Q: What does HSE06 give for Ta3P5 (Cmcm) (+1.5% biaxial strain in the (010) plane)?
A: The computed band gap is 0.00 eV.

Task: estimate the PET-OMat-S (machine-learned potential) result for Y3ScPt4 (P4/mmm) (remark: without LO-TO splitting).
Answer: highest zone-center phonon frequency 242 cm-1

Q: What does MACE-MPA-0+D3(BJ) (machine-learned potential) give for InGaO3 (Cmc21)?
A: The lowest optical phonon at the zone centre (negative if imaginary) is 69.62 cm⁻¹.

Q: What does PBEsol give for GeSn8C (R3m) (remark: without LO-TO splitting)?
A: The highest zone-center phonon frequency is 510 cm-1.

Q: What does PBEsol give for NaSrHgBi (F-43m)?
A: The formation energy is -0.62 eV/atom.

Q: What does r2SCAN give for Al3PAs2 (I-4m2) ((110) plane strained biaxially by +0.8%) (remark: without LO-TO splitting)?
A: The highest zone-center phonon frequency is 432 cm-1.

Task: estimate the LAK result for Sn4RuP4 (P1).
Answer: computed band gap 1.15 eV

Task: estimate the Stillinger-Weber (force field) result for Cd4S2SeTe (I-42m).
Answer: bulk modulus 54 GPa

Task: estimate the r2SCAN result for Ba2AuIn3 (Cm) (under 2 GPa) (remark: doubtful: two programs disagree under PBEsol).
Answer: lattice constant c 8.248 Å and longest distance from Au to its first shell of neighbours 3.787 Å

Task: estimate the MS-PBEl result for KGaPo2 (I4/mcm) (remark: doubtful: it includes the strain energy of another functional's geometry).
Answer: formation energy -0.48 eV/atom

Q: What does MACE-MPA-0 (machine-learned potential) give for Ti5Ir3 (P4/mmm) (remark: without LO-TO splitting)?
A: The highest zone-center phonon frequency is 346 cm-1.

Task: estimate the PBEsol result for AgTaO3 (R-3c).
Answer: volume 12.0 Å³/atom
In experiments on AgTaO3 (R3c), the volume is 12.10 Å³/atom (diffraction).

Task: estimate the PET-OMat-S (machine-learned potential) result for Ta5NbN6 (P-62m).
Answer: transverse speed of sound in a polycrystal 3.579 km/s and elastic Debye temperature 537.6 K

Task: estimate the HSE06 result for CrTiSi3C5 (P3m1) (+1% (0001) biaxial strain, out-of-plane dimension fixed).
Answer: largest spin moment on one atom 2.135 μB, energy relative to the unstrained cell 3.495 meV/atom and mean in-plane stress, positive in tension 4.978 GPa

Q: What does PBEsol give for MgCd2Zn2S5 (Imm2) (+1% biaxial strain in the (001) plane, other dimensions held)?
A: The computed smallest direct gap is 1.575 eV.

Task: estimate the RS-DDH+SOC result for Pb2HfSnO6 (Imm2).
Answer: computed smallest direct gap 3.192 eV

Q: What does PBEsol give for AgCuAl2Se4 (I-42m)?
A: The mean electron effective mass is 0.10 m_e.

Task: estimate the PBEsol result for TaNbAs4 (Cm) (-1.5% uniaxial strain along [001]) (remark: without LO-TO splitting).
Answer: highest zone-center phonon frequency 295 cm-1

Task: estimate the r2SCAN result for InGaPBi (P3m1).
Answer: volume 28.6 Å³/atom

Task: estimate the SevenNet-0 (machine-learned potential) result for Zr2ZnC (P63/mmc).
Answer: shear modulus (Hill average) 40.32 GPa, Young's modulus (Hill average) 108.0 GPa, elastic constant C11 172.8 GPa, elastic constant C12 77.22 GPa, elastic constant C13 90.48 GPa and elastic constant C33 144.9 GPa

Q: What does PBEsol give for Cd2Zn3Se4Te (Imm2)?
A: The shear modulus (Hill average) is 21.11 GPa, the Young's modulus (Hill average) is 56.28 GPa, the Poisson's ratio (Hill average) is 0.333, the longitudinal speed of sound in a polycrystal is 3.882 km/s and the transverse speed of sound in a polycrystal is 1.942 km/s.

Q: What does rMS-RPBEl give for Hf3Te5Se (R3) (on the lattice of Ti3Te5Se)?
A: The density of states within about 0.2 eV of the Fermi level is 0.314 states/eV per atom.

Task: estimate the PBEsol result for Cu4Sn2S2TeSe3 (P1).
Answer: volume 22.5 Å³/atom

Task: estimate the r2SCAN result for CoNi2Pd (R-3m).
Answer: density of states within about 0.2 eV of the Fermi level 1.032 states/eV per atom, mean Fermi velocity 3.552 10⁵ m/s, spin polarisation near the Fermi level -69.77 % and largest spin moment on one atom 2.037 μB